Simulation summary

## orthorhombic LaPdGa2Si [Imm2]
r²SCAN results
enthalpy of formation: -0.78 eV atom⁻¹

## orthorhombic MoPt [Pmma], uniaxial strain ε = +1% along [001]
PET-MAD-S 1.6 (machine-learned potential) results
total energy per atom referenced to zero strain: 1.824 meV atom⁻¹
stress along the uniaxial loading direction (positive for tension): 3.842 GPa

## rhombohedral Ag3TaS3Te [R3m]
GGA-PBEsol results
directionally averaged hole effective mass (harmonic mean): 0.622 mₑ
G_VRH: 13.64 GPa
Young's modulus (Voigt–Reuss–Hill average): 35.09 GPa
c11: 49.14 GPa
c12: 18.73 GPa

## hexagonal strontium telluride [P63/mmc], uniaxial strain ε = -2.4% along [11-20]
rMGGAC results
calculated lowest direct band-gap energy E_dir: 2.737 eV
experimental value: unstrained SrTe (Fm-3m): smallest direct gap = 3.6 eV (optical spectroscopy)

## orthorhombic AuInSn [Pmn21]
GGA-PBEsol results
K_0: 66 GPa

## monoclinic Cu2InAlO4 [P2/m]
LDA results
minimum optical phonon frequency ω_min at the Γ point (imaginary modes negative): 49.10 1/cm

## hexagonal ordered Mg0.5Zn1.5Pd [P6/mmm]
r2SCAN+rVV10 results
electronic density of states near the Fermi level (within about 0.2 eV): 0.302 states/eV per atom

## CdI2-type palladium ditelluride, uniaxial strain ε = -1.5% along [0001]
PET-OMat-S (machine-learned potential) results
total energy per atom referenced to zero strain: 0.994 meV atom⁻¹
stress along the uniaxial loading direction (positive for tension): -0.962 GPa

## monoclinic ordered Sn0.5Si0.5C [Cm]
r²SCAN results
enthalpy of formation: 0.62 eV atom⁻¹

## tetragonal RuSn2 [I4/mcm]
optB88-vdW results
remark: doubtful: it includes the strain energy of another functional's geometry
enthalpy of formation: -0.09 eV atom⁻¹

## rhombohedral tungsten diboride [R-3m]
GGA-PBEsol results
enthalpy of formation: -0.39 eV atom⁻¹

## orthorhombic Ru2RhAl3 [Cmmm]
HSE results
electronic density of states near the Fermi level (within about 0.2 eV): 0.292 states/eV per atom

## orthorhombic magnesium silicon arsenide [Pna21]
r2SCAN-L results
directionally averaged hole effective mass (harmonic mean): 0.351 mₑ

## monoclinic Hg2MoWO8 [C2]
r²SCAN results
directionally averaged hole effective mass (harmonic mean): 2.742 mₑ
highest Γ-point phonon frequency of the simulation cell: 935.4 1/cm
formation energy referenced to the C2/c phases of HgWO4 and HgMoO4: -0.469 meV atom⁻¹

## epsilon-tantalum nitride [P-62m]
r²SCAN results
lattice parameter a: 5.201 angstrom
length of lattice vector c: 2.909 angstrom
density ρ: 14.25 g/cc
⟨d_NN⟩: 2.082 angstrom
average nearest-neighbor distance around Ta (CN = 3): 2.123 angstrom
experimental value: a = 5.185, c = 2.908 Å (ε, hexagonal, powder, Debye-Scherrer X-ray diffraction), density = 14.36 g/cm³ (hexagonal, theoretical density)

## orthorhombic SnPbSeTe [Pmn21]
SCAN+rVV10 results
calculated E_gap: 0.68 eV

## Cu2GeS3 [Imm2]
r²SCAN results
density ρ: 4.474 g/cc
⟨d_NN⟩: 2.247 angstrom
lattice parameter a: 3.750 angstrom
unit cell dimension b: 11.10 angstrom
length of lattice vector c: 5.275 angstrom
mean S-site bond distance (CN = 4): 2.283 angstrom
experimental value: Cu2GeS3 (high-temperature, F-43m): density = 4.45 g/cm³

## tetragonal Ba4MgZn3Ge4 [I-42m]
GGA-PBEsol results
remark: without LO-TO splitting
highest phonon wavenumber at q = 0 (without LO–TO splitting): 264 1/cm

## TaVGa [Imma], +1% biaxial strain in the (100) plane
optB88-vdW results
calculated E_gap: 0.00 eV

## La2Y2O4TeSe [Amm2]
GGA-PBEsol results
longitudinal sound velocity v_l (polycrystalline): 4.325 km s⁻¹
polycrystalline shear wave velocity: 2.086 km s⁻¹
Debye temperature derived from elastic moduli: 259.9 K

## tetragonal Ca4ZnIn [P4/mmm]
r²SCAN results
density ρ: 2.964 g/cc
⟨d_NN⟩: 3.238 angstrom
lattice parameter a: 3.768 angstrom
length of lattice vector c: 13.44 angstrom
average distance from the Ca site to its first coordination shell: 3.567 angstrom

## tetragonal ZrZnGa2 [P4/mmm], under 1.5 GPa
r²SCAN results
electronic density of states near the Fermi level (within about 0.2 eV): 0.217 states/eV per atom
⟨v_F⟩: 9.899 10⁵ m/s

## tetragonal ScGeS [P4/nmm]
GGA-PBEsol results
K_0: 95 GPa

## B2 CoFe [Pm-3m], +2.4% biaxial strain in the (110) plane, other dimensions held
r2SCAN-L results
net spin moment: 2.33 μ_B/atom
experimental value: unstrained CoFe (Pm-3m): saturation moment per atom = 2.5 μB (0 K)